Calculated properties

Compound  Space group  Case  Functional  Remark  Result  experimental value
HfN2Zr  P4/mmm, tetragonal  (110) surface, 9.1 Å film  GGA-PBEsol  -  DOS within ~0.2 eV of EF 0.438 states/eV per atom  -
Co3NiSi8  I4/mmm, tetragonal  neutral Si_Co (site 2 of 2), 24-atom cell  rev-vdW-DF2  -  DOS within ~0.4 eV of EF 0.277 states/eV per atom  -
Ga2InN3  Cm, monoclinic  Al_In (site 1 of 2), 1 in 4  PBE+D3(BJ)  doubtful: it includes the strain energy of another functional's geometry  ΔE_sub -3.02 eV  -
Nb4BCP2  P-3m1  -  GGA-PBEsol  -  cell length a 3.291 Å; c lattice constant 11.55 Å  -
HfVN2  P-6m2  (11-20) surface, 3.6 Å film  GGA-PBEsol  doubtful  largest on-site spin moment 0.921 Bohr magnetons  -
Sr2HfZrO6  P4/mmm  -  PBE+D3(BJ)  -  elastic constant C44 77.27 GPa; maximum zone-centre vibrational frequency of the computational cell 822.5 cm^-1  -
GeSi  P3m1, trigonal  (11-20) surface, 5.9 Å film, hydrogen-capped  HSE06@PBE  -  computed Eg^dir 2.144 eV  -
GeN2Sn  Ima2, orthorhombic  (010) surface, 3.8 Å film  HSE06+D3(BJ)  -  E_vac − E_CBM 3.66 eV  -
Al3GaMg2O8  R-3m, rhombohedral  Co_Al, 1 in 6  r²SCAN  -  ΔE_sub 4.94 eV  -
Hf2O8TiW  Cmmm, orthorhombic  neutral V_O (next to 2 Hf and 1 Ti), 24-atom cell  LDA  -  DOS within ~0.4 eV of EF 0.539 states/eV per atom  -
Br3ClCu4  P-43m, cubic  -  r²SCAN  -  hole eff. mass (directional harmonic avg.) 0.721 m_0; arithmetic mean of the Voigt and Reuss shear moduli 11.04 GPa; Young's modulus E in the Hill approximation 30.91 GPa; maximum zone-centre vibrational frequency of the computational cell 216.8 cm^-1; excess enthalpy over a mechanical mixture of F-43m CuCl and F-43m CuBr 2.805 meV/atom; polycrystalline Poisson's ratio ν (Hill average) 0.399  -
Pt3PdGeSi3  Pm  Ga substituting for Si (next to 2 Ge, 1 Pd and 5 Pt), 8.33% Ga  rev-vdW-DF2  -  DOS within ~0.4 eV of EF 0.250 states/eV per atom  -
GaLi2SbZn2  Pm, monoclinic  neutral Ga_Sb (next to 6 Li and 5 Zn), 36-atom cell  PBE+D3(BJ)  -  DOS within ~0.4 eV of EF 0.239 states/eV per atom  -
CGe3Si4  P-42m, tetragonal  neutral Ge_Si, under -3% of biaxial strain in the (001) plane, 32-atom cell  GGA-PBEsol  -  average outward relaxation of the first-neighbor shell around the defect 0.057 Å; maximum host-atom displacement 0.069 Å  -
LT-GePtTi  -  neutral Ge_Pt, 24-atom cell  WC  doubtful: the moment doesn't fit the electron count, so bands are partly filled on this k-mesh  total magnetic moment per cell 3.761 Bohr magnetons; largest on-site spin moment 0.566 Bohr magnetons  -
Ge4S2SeTe  Pm, monoclinic  -  r2SCAN+rVV10  -  cell length a 4.579 Å; unit-cell edge length b 3.795 Å; c lattice constant 10.90 Å; density 4.919 g/cm^3; mean nearest-neighbour distance 2.500 Å; lattice angle β of the conventional cell 90.01 deg  -
Hf2SSe3  Pm, monoclinic  -  PBE0@PBE  -  computed Eg^dir 2.220 eV  Hf2SSe3 (alloy, P-3m1): band gap = 1.35 eV (300 K, optical absorption edge)
AlAsBa2  Amm2, orthorhombic  (010) surface, 5.1 Å film  GGA-PBE  -  surface energy γ 0.57 J m-2  -
Ta4WC5  I4/m  (100) surface, 3.5 Å film  GGA-PBE  -  surface energy γ 2.22 J m-2  -
PtS2  P-3m1, trigonal  2D sheet, 2 layers  LDA  -  ionization potential (IP) 5.45 eV  -
ScGaAl2O6  R3  neutral Ga vacancy, 40-atom cell  rSCAN  -  total magnetic moment per cell 3 Bohr magnetons; largest on-site spin moment 0.440 Bohr magnetons  -
As2Ga2InSb  P3m1, trigonal  -  GGA-PBE  -  cell length a 4.282 Å; c lattice constant 10.49 Å; density 5.242 g/cm^3; mean nearest-neighbour distance 2.542 Å; separation of the closest pair of atoms 2.488 Å  -
Ga2O3  -  slab cut parallel to the (100) plane, about 12 Å thick, with In for the outermost Ga  RPBE  -  E_vac − E_CBM 4.22 eV  -
CsF2Na  R-3m, rhombohedral  -  GGA-PBE  -  lowest zone-center optical phonon frequency (negative if imaginary) 67.05 cm^-1; average high-frequency dielectric constant 2.235; long-wavelength refractive index n∞ averaged over polarisation directions 1.495; extraordinary minus ordinary refractive index -0.026  -